Calculated properties

Nb6RuZn in P4/mmm, (001) slab
functional: DFT (r2SCAN)
surface energy: 2.12 J/m2

LiMg3VO5 in Cm
functional: r2SCAN+U+rVV10
net moment: 0.00 μB/atom

La2NiO4 in P4_2/ncm
functional: hybrid DFT (HSE06)
net moment: 0.00 μB/atom

E-phase TiNiSi
functional: DFT (r2SCAN)
volume: 13.0 Å³/atom
measured: volume = 13.19 Å³/atom (diffraction)

Sr3Cu4Ge4 in Immm, (013) slab
functional: r2SCAN+rVV10
surface energy: 1.12 J/m2

VBe8Si7As12P4 in P1
functional: r2SCANh
net moment: 0.00 μB/atom

Zn2TeSe in P3m1
functional: r2SCAN+rVV10
bulk modulus: 58 GPa

KMg2Cd2As3 in R-3m, (10-17) slab
functional: DFT (r2SCAN)
surface energy: 0.50 J/m2